First-principles data

Formula  Space group  Case  Method  Remark  Result  experiment
tetragonal UNi₂P₂  I4/mmm  Zn_Ni, 1 in 10  PBEsol+SOC  -  electronic density of states near the Fermi level (within about 0.4 eV) 1.316 states/eV per atom; net spin magnetic moment per cell 5.921 μ_B; maximum atom-resolved spin moment 1.119 μ_B; largest single-atom μ_orb (magnitude) 1.243 μ_B  -
monoclinic Cu₂Te  C2/m  neutral Cuᵢ, 24-atom cell, Cu-rich  HSE06+D3(BJ)  doubtful: it includes the strain energy of another functional's geometry  formation enthalpy 0.2 eV  -
hexagonal Sr₂FeGa₃  P6₃/mmc  -  r2SCAN  not the ground state  electronic density of states near the Fermi level (within about 0.4 eV) 0.492 states/eV per atom; degree of spin polarisation around E_F -22.09 %; maximum atom-resolved spin moment 3.051 μ_B  -
YInAl6N8  Pm  neutral Al vacancy (site 2 of 6), 32-atom cell, from the pure elements  PBEsol  doubtful  formation enthalpy 8.5 eV  -
tetragonal Pd₅ZnP  P4/mmm  neutral Pdᵢ, 28-atom cell, from the pure elements  SevenNet-0 (machine-learned potential)  -  formation enthalpy 1.7 eV  -
Ru2Rh2NiAl5  P4mm  (110) surface, 4.2 Å film  GAM  doubtful: it includes the strain energy of another functional's geometry  specific surface energy 2.6 J/m^2  -
LaY4Au5  -  (110) film, about 10 Å thick, with Ni for the outermost Au  HSE06  doubtful  electronic density of states near the Fermi level (within about 0.2 eV) 0.521 states/eV per atom  -
monoclinic Sc₂Se₃  C2/c  Ti_Sc (site 1 of 2), 1 in 12  HSE06  doubtful: it includes the strain energy of another functional's geometry  ΔE_sub 1.6 eV  -
hexagonal Ni₂Si(101̄0) surface  P6̄2m  16.6 Å film  r2SCAN  -  average nearest-neighbor distance 2.314 Å; film thickness (nucleus to nucleus) 15.01 Å; shortest interatomic distance 2.271 Å  -
L12 ScRh₃  -  -  PBEsol  -  E_form -0.6 eV per atom  formation enthalpy = -206.8 kJ/mol (powder, direct synthesis calorimetry)
Sc3InN4  I4/mmm  (100) surface, 4.5 Å film  PBEsol  -  ionization potential 4.0 eV  -
tetragonal Ca₂RuRh₃Si₄  P4̄m2  Au_Rh (site 2 of 3), 1 in 12  MGGAC  -  electronic density of states near the Fermi level (within about 0.4 eV) 0.380 states/eV per atom  -
monoclinic ZnInGeAs₃(010) surface  Cm  6.1 Å film  r2SCAN  -  ionization potential 5.1 eV  -
TiNiAl3  Cmcm  -  AM05  -  electronic density of states near the Fermi level (within about 0.4 eV) 0.695 states/eV per atom  -
double perovskite Sr₂AlNbO₆  -  Na_Al, 1 in 4  r2SCAN  -  net spin magnetic moment per cell 2 μ_B; maximum atom-resolved spin moment 0.451 μ_B  -
orthorhombic KVHFCl₂  Pmmm  -  N12  -  net magnetic moment μ 0.3 μB/atom  -